First-principles data

We ran hybrid DFT (HSE06) on cubic NaTaF6 [#225] and found that its volume is 19 Å³/atom.
When Sb2S3 [Fdd2] is calculated with hybrid DFT (HSE06), the volume is 31 Å³/atom. Experimentally, Sb2S3 (Pnma) has a volume of 24.37 Å³/atom (diffraction).
When triclinic HfZrTi8Mn2 [#2] is calculated with DFT (r2SCAN), the volume is 17 Å³/atom.
We ran DFT (r2SCAN) on trigonal W2MoSnC4 [#156] and found that its volume is 13 Å³/atom.
We ran LDA+SOC on tetragonal Fr2RbH3 [#139] and found that its volume is 28 Å³/atom.
When monoclinic Sr2Cd4AlInSi2 [#5] (at 1 GPa) is calculated with OFR2, the volume is 23 Å³/atom.
When HfZr3Pt2 [P4mm] is calculated with DFT (PBEsol), the volume is 19 Å³/atom.
We ran DFT (PBEsol) on chalcopyrite MgGeAs2 (at 3 GPa) and found that its volume is 23 Å³/atom.
When monoclinic Rb2AcYTe4 [#10] is calculated with SevenNet-l3i5 (machine-learned potential), the volume is 42 Å³/atom.
When orthorhombic TaRh2B4 [#71] (+0.75% uniaxial strain along [001]) is calculated with r²SCAN+D3(BJ)+SOC, the volume is 9 Å³/atom.
We ran r²SCAN+D3(BJ) on Ti3Sb [Pm-3n] and found that its volume is 17 Å³/atom. As measured, it has a volume of 17.76 Å³/atom (diffraction).
When K2Na2MgZn3P4 [Fmm2] (+3% uniaxial strain along [100]) is calculated with DFT-LDA, the volume is 20 Å³/atom.
When LaLuNi6Cu4 [P6/mmm] is calculated with N12, the volume is 14 Å³/atom.
We ran DFT (PBEsol) on rhombohedral Ga3B2NAs4 [#160] and found that its volume is 17 Å³/atom.
We ran DFT-LDA on Ti3In [Pm-3n] and found that its volume is 17 Å³/atom.
When rocksalt NaBr [#225] is calculated with rev-vdW-DF2, the volume is 26 Å³/atom. In the lab, it shows a volume of 26.65 Å³/atom (305 K, diffraction).
When tetragonal RbCuC2 [#131] is calculated with DFT (r2SCAN), the volume is 25 Å³/atom. When RbCuC2 (P42/mmc) is measured, the volume is 25.13 Å³/atom (diffraction).
We ran hybrid DFT (HSE06) on Pt and found that its volume is 15 Å³/atom. As measured, it has a volume of 15.09 Å³/atom (diffraction).
When tetragonal AlMoPt6 [#123] is calculated with EAM (force field), the volume is 15 Å³/atom.
When Rb3NbSeTe3 [R3m] is calculated with DFT (r2SCAN), the volume is 42 Å³/atom.
We ran DFT-LDA on Cs2HgClBr3 [Immm] (+0.5% biaxial strain in the (100) plane) and found that its volume is 36 Å³/atom.
When tetragonal CuAl2AsS2 [#119] is calculated with r²SCAN+D3(BJ)+SOC, the volume is 19 Å³/atom.
We ran HISS on tetragonal HfPdGa2 [#123] and found that its volume is 16 Å³/atom.
We ran hybrid DFT (HSE06) on TiMoSiGe [Pmm2] and found that its volume is 15 Å³/atom.